Calculated properties

[SCAN] rock salt HfN (space group No. 225), under an applied pressure of 6 GPa (remark: without LO-TO splitting): highest phonon wavenumber at q = 0 (without LO–TO splitting) = 510 cm-1
[DFT-LDA] Mn1 Ni1 (space group No. 166) (remark: doubtful): calculated band-gap energy = 0.00 eV [expt.: Mn1 Ni1 (L1_0, P4/mmm): band gap 0 eV (a metal, no gap)]
[GFN1-xTB (tight binding)] Ge6 Si5 Sn1 (space group No. 8), uniaxial strain ∥ [100]: -1.2% (remark: doubtful): conduction-band effective mass = 0.33 m_0
[DFT (PBE)] Cr3 Ge1 N1 (space group No. 166): net magnetization = 0.00 μ_B/atom
[DFT (PBEsol)] KLaO2 (space group R-3m): wavenumber of the lowest-lying optical phonon at the Brillouin zone centre (negative if imaginary) = 88.57 cm-1
[DFT (PBEsol)] EuGe2-type CaSi2, (11-20) biaxial strain, ε = -2.25%: calculated band-gap energy = 0.00 eV [expt.: unstrained CaSi2 (3-layer polytype, R-3m): band gap 0 eV (metallic, no gap)]
[PBE+U] Co2 F8 Li1 Y1 (space group No. 97): formation energy per atom = -3.14 eV atom⁻¹
[HSE06@PBE] Al1 Cl8 Mg2 Tl1 (space group No. 65), under an applied pressure of 1.5 GPa: calculated band-gap energy = 2.81 eV
[DFT (PBE)] O2 Pb1 S1 Ti1 (space group No. 123): formation energy per atom = -1.73 eV atom⁻¹
[DFT-LDA] C1 Nb1 P1 (space group No. 166) (remark: doubtful: it includes the strain energy of another functional's geometry): formation energy per atom = 0.45 eV atom⁻¹
[SevenNet-l3i5+D3(BJ) (machine-learned potential)] Al3 O6 Sc1 (space group No. 146): stiffness matrix element C44 = 114.9 GPa, isotropic Poisson ratio (VRH) = 0.274, longitudinal wave speed cL in a polycrystal = 9.712 km s⁻¹, speed of sound (shear waves, polycrystal) = 5.417 km s⁻¹, θD from elastic constants = 854.5 K
[DFT (PBE)] CdRhGe3 (space group I4mm): DOS within ~0.2 eV of EF = 0.347 states/eV per atom
[DFT (r2SCAN)] omega-WB2, (10-10) biaxial strain, ε = -0.8%: calculated band-gap energy = 0.00 eV [expt.: unstrained WB2 (P63/mmc): band gap 0 eV (metallic, no gap)]
[DFT (PBE)] Hg1 S4 Zn3 (space group No. 8): conduction-band effective mass = 0.14 m_0
[DFT (PBEsol)] Ga1 In1 S3 (space group No. 155), (0001) biaxial strain, ε = +1.6%: strain energy = 5.223 meV/atom, mean in-plane stress (negative in compression) = 2.645 GPa
[DFT (PBEsol)] MoVS2Se2 (space group P-6m2) (remark: doubtful: it includes the strain energy of another functional's geometry): formation energy per atom = -0.83 eV atom⁻¹
[SevenNet-l3i5 (machine-learned potential)] Al1 Mo1 Ni1 W1 (space group No. 216): stiffness matrix element C11 = 171.8 GPa, stiffness matrix element C12 = 187.5 GPa, stiffness matrix element C44 = 3.86 GPa
[DFT (PBEsol)] ZrTiO4 (space group Cmmm): maximum first-shell Zr–neighbour separation r_max = 2.104 Å
[DFT (PBE)] Ca1 Nb2 O6 Ta1 (space group No. 38), (100) biaxial strain, ε = -4.5%: DOS within ~0.2 eV of EF = 0.443 states/eV per atom
[CHGNet 0.3.0 (machine-learned potential)] c-BN (remark: without LO-TO splitting): highest phonon wavenumber at q = 0 (without LO–TO splitting) = 767 cm-1 [expt.: highest zone-centre phonon 1055 cm⁻¹ (zinc blende, UV Raman)]
[BLYP] cubic SrTaO3: average volume per atom = 13.9 Å³ per atom
[PBE0@PBE] β-Si3N4 (space group P63/m), +3% uniaxial strain along [11-20]: calculated band-gap energy = 6.48 eV [expt.: unstrained Si3N4 (Fd-3m): band gap 4.85 eV (powder, soft X-ray emission and absorption)]
[DFT (PBE)] Ti2ZrS6 (space group P-3m1), on the lattice of Hf2ZrS6: calculated direct band gap = 0.380 eV
[DFT (PBE)] Al1 In1 O3 (space group No. 160), uniaxial strain ∥ [0001]: -0.8% (remark: without LO-TO splitting): highest phonon wavenumber at q = 0 (without LO–TO splitting) = 639 cm-1
[PET-OMAD-S (machine-learned potential)] N4 Nb3 Ta1 (space group No. 156): average volume per atom = 12.8 Å³ per atom
[DFT (PBE)] Mn2 Se1 Te1 (space group No. 156) (remark: not the ground state): average volume per atom = 29.1 Å³ per atom
[PBE+D3(BJ)] SiC3 (space group Pmm2), at 2 GPa: DOS within ~0.2 eV of EF = 0.051 states/eV per atom
[DFT (PBEsol)] Ca3 O4 Zn1 (space group No. 123) (remark: without LO-TO splitting): highest phonon wavenumber at q = 0 (without LO–TO splitting) = 603 cm-1
[vdW-DF-cx] Li1 Na1 Nb1 O2 (space group No. 156): formation energy per atom = -1.84 eV atom⁻¹
[GW (G₀W₀@PBEsol)] Al3 Ga2 In1 N6 (space group No. 8): calculated band-gap energy = 3.66 eV
[DFT (r2SCAN)] Mg1 O2 Zn1 (space group No. 156): formation energy per atom = -2.30 eV atom⁻¹
[DFT (PBE)] NaCl-type CuO, under an applied pressure of 16 GPa: density of states at the Fermi energy = 0.696 states/eV per atom, mean carrier speed at the Fermi energy = 4.813 10⁵ m/s